DFT results

At the MEAM (force field) level, the (010) surface of orthorhombic Fe3 Mn1 (Cmmm, #65) (slab thickness = 5.9 Å) shows an E_surf of 2.14 J m-2.
According to MACE-MPA-0 (machine-learned potential), CdGeN2 (P3m1) has a minimum optical phonon frequency ω_min at the Γ point (imaginary modes negative) of 67.32 cm⁻¹.
According to r2SCAN, a neutral gold-site vacancy (V_Au) (8-fold site) in hexagonal Au5 Sr1 (P6/mmm, #191) (36-atom supercell, Au-rich conditions) (remark: doubtful: it includes the strain energy of another functional's geometry) has a defect formation enthalpy ΔHf of 0.58 eV.
According to LAK, a nickel atom occupying a zinc lattice site (Ni_Zn) (site 1 of 2) in trigonal Cd1 Mg3 O6 Zn2 (P3m1, #156) (1/6 substitution) (remark: doubtful: the moment doesn't fit the electron count, so bands are partly filled on this k-mesh) has a net spin magnetic moment per cell of 2.125 μB and a maximum local spin moment of 1.699 μB.
According to r2SCAN, Nb2TiVSe8 (C2/m) has an electronic density of states near the Fermi level (within about 0.4 eV) of 0.439 states/eV per atom, a DOS spin polarization near EF of 52.73 % and a maximum local spin moment of 1.814 μB.
At the PBEsol level, an yttrium atom occupying a cerium lattice site (Y_Ce) in cubic Ce1 La1 Ru4 (F-43m, #216) (1/4 substitution) shows an electronic density of states near the Fermi level (within about 0.4 eV) of 1.370 states/eV per atom.
At the MACE-MPA-0 (machine-learned potential) level, rhombohedral Al5 As4 P1 (R3m, #160) shows an arithmetic mean of the Voigt and Reuss shear moduli of 36.65 GPa, a modulus of elasticity (Hill average) of 96.42 GPa, an elastic stiffness constant C11 of 144.4 GPa, an elastic stiffness constant C12 of 62.76 GPa, an elastic stiffness constant C13 of 53.74 GPa and an elastic stiffness constant C33 of 153.8 GPa.
At the AM05 level, the (100) surface of tetragonal Ni1 P2 Zr1 (P4/nmm, #129) (slab thickness = 5.4 Å) (remark: doubtful: it includes the strain energy of another functional's geometry) shows an E_surf of 1.90 J m-2.
According to optB88-vdW, the (110) surface of tetragonal Pb2 S1 Se1 (P4/mmm, #123) (slab thickness = 12.0 Å) has an electron affinity (EA) of 3.63 eV.
According to optB88-vdW, a sheet of LiTa2S4 (P-3m1) (1 layer) has a theoretical electronic band gap of 0.00 eV.
At the LDA level, W substituting for Ta in HfTaC2 (R-3m) (25% W) shows an electronic density of states near the Fermi level (within about 0.4 eV) of 0.292 states/eV per atom.
At the HSE06@PBE level, a 2D form of rhombohedral Bi₂Se₃ (2L) shows an electron affinity (EA) of 4.91 eV.
According to LDA, an arsenic atom occupying a tellurium lattice site (As_Te) (next to 4 Cd) in trigonal Cd2 Mg1 Se1 Te2 (P3m1, #156) (1/8 substitution) (remark: doubtful) has a theoretical max. energy gap near EF of 0.632 eV.
At the HSE06 level, a gallium atom occupying a silicon lattice site (Ga_Si) in willemite-II Si₃N₄ (1/12 substitution) (remark: doubtful: the run may have ended in a false, metastable or unconverged electronic or spin state) shows a theoretical max. energy gap near EF of 5.143 eV, a theoretical E_gap (HOMO-LUMO) of 0.000 eV, a net spin magnetic moment per cell of 0.236 μB and a maximum local spin moment of 0.020 μB. In the lab, undoped Si3N4 (amorphous) shows a band gap of 5.0 eV (stoichiometric).
At the r2SCAN level, monoclinic S6 Se1 Sn4 Te1 (Pm, #6) (remark: doubtful: it includes the strain energy of another functional's geometry) shows a mixing energy relative to Sn₂S₃Se and Sn₂S₃Te in the P21/m structure of -0.553 meV/atom.
According to PBE, inverse Heusler Mn₂RuSi (remark: doubtful) has an electronic density of states near the Fermi level (within about 0.4 eV) of 0.461 states/eV per atom and a maximum local spin moment of 2.503 μB.
According to PBEsol, tetragonal Ga1 Na1 Te2 (I4/mcm, #140) has an arithmetic mean of the Voigt and Reuss shear moduli of 10.61 GPa, a modulus of elasticity (Hill average) of 28.03 GPa, an elastic stiffness constant C11 of 32.74 GPa, an elastic stiffness constant C12 of 27.47 GPa, an elastic stiffness constant C13 of 10.81 GPa and an elastic stiffness constant C33 of 74.09 GPa.
At the LDA level, the (001) surface of orthorhombic B1 Fe1 (Pnma, #62) (slab thickness = 3.9 Å) shows a magnetic moment per atom of 0.94 μB per atom.
According to MACE-MPA-0 (machine-learned potential), hexagonal Ge2 Mn6 Si1 Sn3 Y1 (P-6m2, #187) has a compression modulus of 97 GPa.
According to PBE, rhombohedral Cr1 La1 O3 (R-3c, #167) has a maximum local spin moment of 2.606 μB. In experiments on Cr1 La1 O3 (Pnma), the ordered moment is 2.8 μB (powder, for Cr, neutron diffraction).
At the LDA level, Te substituting for Se (next to 3 Mo) in TaMoS2Se2 (P3m1) (1 in 8) (remark: doubtful) shows an electronic density of states near the Fermi level (within about 0.4 eV) of 0.369 states/eV per atom.
At the PBEsol level, CuAu-ordered InGaP₂ shows a compression modulus of 75 GPa.
At the RPBE level, a sheet of HfTeS2 (P21/m) (1 layer) (remark: doubtful: it includes the strain energy of another functional's geometry) shows a formation energy from the elements of -0.96 eV per atom.
According to LDA, a neutral selenium-site vacancy (V_Se) (site 2 of 3) in a sheet of Bi2 Sb2 Se3 Te3 (20-site supercell) (remark: doubtful) has an ionization potential (IP) of 5.02 eV.
According to LDA, hexagonal NiSe (P6₃/mmc, #194) has a volume per atom of 14.3 Å³ per atom. Experimentally, it has a volume of 15.51 Å³/atom (diffraction).
According to PBEsol, rhombohedral Hg1 Mg1 Se1 Te1 (R3m, #160) has a formation energy from the elements of -0.60 eV per atom.
At the PBE level, the (0001) surface of phenacite-type Ge₃N₄ (slab thickness = 7.7 Å) (remark: doubtful: it includes the strain energy of another functional's geometry) shows an E_surf of 1.97 J m-2.
At the PBEsol+D3(BJ) level, trigonal Br1 P1 Zn2 (P3m1, #156) shows a minimum optical phonon frequency ω_min at the Γ point (imaginary modes negative) of 61.20 cm⁻¹.
According to PBEsol, the (010) surface of orthorhombic Cd2 Mg1 S3 (Imm2, #44) (slab thickness = 6.1 Å) has an electron affinity (EA) of 3.92 eV.
According to LDA, Cd2HgZn5S8 (Pm) has an effective mass of electrons of 0.14 m_0.
According to PET-OMAD-S (machine-learned potential), orthorhombic S4 Sn1 W1 (Imma, #74) has a volume per atom of 22.2 Å³ per atom.
At the PBEsol level, the (10-10) surface of trigonal Al3 Pt2 (P-3m1, #164) (slab thickness = 11.0 Å) (remark: doubtful: it includes the strain energy of another functional's geometry) shows an E_surf of 2.12 J m-2.